DFT results

| crystal | space group | system | functional | remark | result | measured |
|---|---|---|---|---|---|---|
| Ruddlesden-Popper strontium orthotitanate | - | - | r²SCAN | - | computed widest gap near the Fermi level 2.552 eV; computed gap between filled and empty levels 2.552 eV | band gap 3.5 eV (powder, UV-Vis against BaSO4) |
| C1 Pb1 Sn2 | Pmn2_1 | - | GGA-PBEsol | - | energy of formation 0.67 eV/atom | - |
| scandium manganese lead silicide (Sc4Mn4Pb3Si) | I4mm | - | PBEsol+DMFT | - | largest lasting moment of a d shell in the paramagnet 3.551 μB; largest instantaneous moment of a d shell 3.696 μB | - |
| sodium thioarsenate | Pmn2_1 | - | r²SCAN | - | volume 26.9 Å³/atom | - |
| At2 C1 Lu2 | P-3m1 | sheet, 1-layer slab | HSE06+D3 | - | mean distance to the nearest neighbour 2.775 Å; height between the outermost atoms 6.948 Å; lattice constant a 3.823 Å | - |
| CrPd6In intermetallic | P4/mmm | neutral Pd_In, 32-atom supercell, referenced to the pure elements | HSE06 | doubtful: it includes the strain energy of another functional's geometry | defect formation energy 1.88 eV | - |
| Nb4W3 intermetallic | R-3m | - | r²SCAN | - | volume 16.9 Å³/atom | - |
| Ta4W3 intermetallic | Cm | (010)-oriented surface, t_film = 8.0 Å | GGA-PBEsol | - | work function 4.10 eV | - |